Benchmark for ScFe2Si2 (Pbcm)

### Volume
| source | value | notes |
|---|---|---|
| DFT-PBE | 13.16 Å³/atom | calculated |
| DFT-r2SCAN | 13.16 Å³/atom | calculated |
| DFT-PBEsol | 12.72 Å³/atom | calculated |
| expt. | 13.44 Å³/atom | diffraction |